DFT results

[r2SCAN meta-GGA] CrB-type ZrNi: net spin moment = 0.00 μB/atom
[r2SCAN+rVV10] aluminum hydroxide in Cc, #9: net spin moment = 0.00 μB/atom
[DFT (PBE)] BaTeS in Cmcm, #63: net spin moment = 0.00 μB/atom
[r2SCAN+rVV10] SrGe2Br4 in P-3m1: net spin moment = 0.00 μB/atom
[r2SCAN meta-GGA] Na7NbSiSe8 in P2_1, #4: net spin moment = 0.00 μB/atom
[r2SCAN meta-GGA] sodium silver iodide (NaAgI2) in I4_1/amd, #141: net spin moment = 0.00 μB/atom
[r2SCAN meta-GGA] MgV2H6 in I4/mmm: net spin moment = 0.00 μB/atom
[DFT (PBEsol)] Co3NiBeB3 in Pm: net spin moment = 0.00 μB/atom
[DFT (PBE)] barium yttrium tantalate in Fm-3m, #225: net spin moment = 0.00 μB/atom
[r2SCAN+U] potassium zirconium titanium oxide (KZrTi2O6) in P2_1, #4 (remark: the magnetic order is undecided): net spin moment = 0.00 μB/atom
[r2SCAN+rVV10] NiMn2P3O9F3 in P6_3mc, #186: net spin moment = 0.00 μB/atom
[HSE06 hybrid DFT] cesium strontium bromide in P4/mbm, #127: net spin moment = 0.00 μB/atom
[DFT (PBEsol)] sodium cadmium oxide (Na2CdO2) in Pbcn, #60: net spin moment = 0.00 μB/atom
[r2SCAN meta-GGA] iron ruthenium oxide (FeRuO4) in P2_1/c, #14: net spin moment = 0.00 μB/atom
[DFT (PBE)] calcium lanthanum scandium oxide (CaLaScO4) in C2/m, #12: net spin moment = 0.00 μB/atom
[r2SCAN meta-GGA] europium thiosilicate in P2_1/m, #11 (remark: the magnetic order is undecided): net spin moment = 2.00 μB/atom
[r2SCAN meta-GGA] TiGeSb in P4/nmm, #129: net spin moment = 0.00 μB/atom
[DFT (PBE)] europium copper arsenide (EuCuAs) in I4_1md, #109: net spin moment = 2.33 μB/atom; vs lab value: EuCuAs (hexagonal BeZrSi-type, P63/mmc): saturation moment per atom 2.353 μB (single crystal, in a saturating field, 2 K, magnetometry)
[r2SCAN meta-GGA] AgBa2InO4 in P4/mmm: net spin moment = 0.00 μB/atom
[r2SCAN meta-GGA] cesium thallium fluoride (CsTl3F4) in Pm, #6: net spin moment = 0.00 μB/atom
[r2SCAN+rVV10] InAl2Cl5F2 in C2/m, #12: net spin moment = 0.00 μB/atom
[DFT (PBEsol)] TiSe in P63/mmc: net spin moment = 0.00 μB/atom
[r2SCAN meta-GGA] ZnGe2As2 in I4_1/amd, #141: net spin moment = 0.00 μB/atom
[r2SCAN meta-GGA] uranium neptunium boride (UNpB4) in P6/mmm, #191 (remark: the magnetic order is undecided): net spin moment = 0.22 μB/atom